With r2SCAN+rVV10, we obtain for NbTaK2O6 (R3m) (at 4 GPa) (remark: doubtful) a hole mass (harmonic mean over directions) of 1.459 m_e. Calculations on CeOS (F-43m) with HSE06 yield a computed smallest direct gap of 2.402 eV. In the lab, GeO2 (rutile, P42/mnm) shows a band gap of 4.68 eV (10 K, optical absorption). Calculations on beta-quartz germania with HSE06 yield a computed band gap of 4.90 eV. With r²SCAN, we obtain for a sheet of WSe2 an electron affinity of 3.70 eV. With r2SCAN+rVV10, we obtain for Ru2ThGe2 (I4/mmm) a volume of 18.1 Å³/atom. When SnO2 (P42/mnm) is measured, the band gap is 3.6 eV (n-type). With WC, we obtain for rutile stannic oxide (P4_2/mnm) (under biaxial strain of +2% in the (001) plane) a computed band gap of 0.41 eV. With LDA, we obtain for tin (Sn) (P6_3/mmc) a lowest optical phonon at the zone centre (negative if imaginary) of 27.75 cm⁻¹. Calculations on defect pyrochlore W2CsO6 (+3% equibiaxial strain in (001), other strain components zero) with GGA-PBE yield a mean distance to the nearest neighbour of 2.121 Å, a shortest distance from Cs to its first shell of neighbours of 3.317 Å and a longest distance from Cs to its first shell of neighbours of 3.439 Å. With PET-OMat-S (machine-learned potential), we obtain for GaInPSb (P3m1) (+2.4% equibiaxial strain in (0001), other strain components zero) a lowest optical phonon at the zone centre (negative if imaginary) of 46.55 cm⁻¹. Calculations on Al3PAs2 (P3m1) (+1.5% equibiaxial strain in (0001), other strain components zero) with r²SCAN yield an energy relative to the unstrained cell of 5.951 meV/atom and a mean in-plane stress, positive in tension of 2.837 GPa. Calculations on Sc2Ru3Pd3C2 (P-4m2) with GGA-PBE yield a density of 8.703 g/cm³, a mean distance to the nearest neighbour of 2.227 Å, a lattice constant a of 4.111 Å, a lattice constant c of 8.314 Å and a mean distance from the Pd site to its 2 nearest neighbours of 2.071 Å. With HSE06@PBE, we obtain for NaAgSe (I4/mmm) a computed smallest direct gap of 2.930 eV. With LAK, we obtain for Pb2ZrTiO6 (I4mm) (+1.6% uniaxial strain along [001]) a computed smallest direct gap of 3.290 eV. With PET-OMat-S (machine-learned potential), we obtain for Pd4DyLi (F-43m) (under biaxial strain of -1.5% in the (001) plane) an energy relative to the unstrained cell of 3.039 meV/atom and a mean in-plane stress, positive in tension of -1.904 GPa. Calculations on Co6BaAs4 (P-6m2) with GGA-PBE yield a lattice constant a of 6.942 Å and a lattice constant c of 3.757 Å. With PBE+D3(BJ), we obtain for In2SeS (P-6m2) (+1.6% biaxial strain in the (0001) plane) a volume of 28.2 Å³/atom.